Simulation summary

PET-OMat-S+D3(BJ) (machine-learned potential) run on ZrTi2Pt2NiGe3 in P1, P1 order with 50% unlike pairs finished: E_f = -0.82 eV/atom
PET-OMat-S (machine-learned potential) run on cubic ZnUSr2O6 in Fm-3m, #225 finished: lowest zone-center optical phonon frequency (negative if imaginary) = -167.7 1/cm
BEEF-vdW run on orthorhombic Sn3NiCr2 in Cmmm, #65 (remark: doubtful) finished: spin polarization P close to the Fermi level = -26.69 %
mBEEF run on orthorhombic CdCoFe14 in Cmmm, #65, +2.4% (001) biaxial strain finished: density of states within about 0.4 eV of the Fermi energy = 0.722 states/eV per atom, spin polarization P close to the Fermi level = -60.00 %, maximum atom-resolved spin moment = 2.793 μB
DFT-r2SCAN run on B19 PdTi in Pmma, #51 finished: cell length a = 4.561 Å, b = 2.778 Å, lattice parameter c = 4.875 Å, mass per unit volume = 8.297 g/cc, mean nearest-neighbour distance = 2.722 Å, minimum distance from Ti to its nearest neighbors = 2.722 Å [experiment: a = 4.56 Å (powder, X-ray diffraction, on the paper's own axes)]
TM run on trirutile Bi2MgO6, -1.5% [110] uniaxial strain finished: volume = 12.8 Å3/atom
r2SCAN+D3(BJ) run on rhombohedral C3H12AlN in R3m, #160, in the C3H12GaN lattice (remark: doubtful) finished: orientationally averaged effective hole mass (harmonic average) = 3.420 m₀
DFT-r2SCAN run on orthorhombic CaAg2SiS4 in Pmn21, #31, +1.5% (001) biaxial strain finished: volume = 23.4 Å3/atom